crystal & symmetry & functional & mean atomic volume [Å^3/atom] & measured \\
\hline
γ-Ge3N4 & Fd-3m & PBEsol & 10.0 & - \\
ZrNbCN & P4/mmm & PBE & 11.8 & - \\
ordered W$_{0.75}$Mo$_{0.25}$Te$_{1.75}$Se$_{0.25}$ & Pm, #6 & PBE+D3(BJ) & 24.1 & - \\
CuAgI$_{2}$ & P$\bar{4}$m2, #115 & GFN1-xTB (tight binding) & 32.7 & - \\
chalcopyrite CdSnAs2 & I-42d & PBE & 29.8 & - \\
Fe & Fm$\bar{3}$m, #225 & PBEsol & 9.9 & volume = 11.58 Å³/atom (diffraction) \\
SC16 GaAs & Pa-3 & LDA & 20.4 & GaAs (F-43m): volume = 22.59 Å³/atom (diffraction) \\
Sc2Ge2SeS4 & P3m1 & LDA & 19.8 & - \\
ordered GeS$_{0.5}$Se$_{0.25}$Te$_{0.25}$ & Pm, #6 & rev-vdW-DF2 & 23.5 & - \\
Cd2ZnCl6 & C2/m & PET-OMat-S+D3(BJ) (machine-learned potential) & 23.9 & - \\
Rb$_{3}$TlGa$_{4}$Se$_{4}$Te$_{4}$ & C222, #21 & MACE-MPA-0 (machine-learned potential) & 32.9 & - \\
BiInSe$_{2}$Te & R3m, #160 & PBE+D3(BJ) & 28.3 & - \\
Cu$_{3}$In$_{2}$AlO$_{6}$ & C2/m, #12 & MACE-MPA-0 (machine-learned potential) & 13.0 & - \\
GeSc2SeS3 & Imm2 & PET-OMAD-S (machine-learned potential) & 20.6 & - \\
α-AgGaO$_{2}$ & R$\bar{3}$m, #166 & WC & 12.1 & AgGaO2 (Pna21): volume = 13.59 Å³/atom (293 K, diffraction) \\
ordered ZnSe$_{0.75}$S$_{0.25}$ & P$\bar{4}$3m, #215 & revPBE & 23.2 & - \\
Ca$_{3}$NbO$_{4}$ & Pm$\bar{3}$m, #221 & SevenNet-l3i5 (machine-learned potential) & 13.2 & - \\
SnGe3SSe3 & Pm & rVV10 & 25.2 & - \\
γ-Si3N4 & Fd-3m & PET-OMAD-S (machine-learned potential) & 8.3 & Si3N4 (P63/m): volume = 10.39 Å³/atom (150 K, diffraction) \\
ordered Si$_{0.75}$Ge$_{0.25}$O$_{2}$ & C2, #5 & PBEsol & 14.8 & - \\
ZrCo$_{6}$Si$_{2}$Ge$_{4}$ & P$\bar{6}$m2, #187 & WC & 12.5 & - \\
Cr$_{2}$FeRuN & P4/mmm, #123 & MACE-MPA-0 (machine-learned potential) & 10.6 & - \\
zinc-blende CdS & - & PET-OMat-S (machine-learned potential) & 26.1 & volume = 24.81 Å³/atom (diffraction) \\
sc As & - & PBEsol & 19.5 & As (R-3m): volume = 21.30 Å³/atom (4 K, diffraction) \\